Simulation summary

DFT-PBE predicts that the Ga-Sn compound GaSn in Imm2, No. 44 (under biaxial strain of -1% in the (001) plane) has a longest distance from Ga to its first shell of neighbours of 3.227 Å and a strain normal to the (001) plane of 0.709 %.
DFT-PBEsol predicts that CsCl-type RuAl has a bulk modulus of 219 GPa. Experiment gives RuAl (Pm-3m) a bulk modulus of 208 GPa (polycrystal, experimental column of Table 8).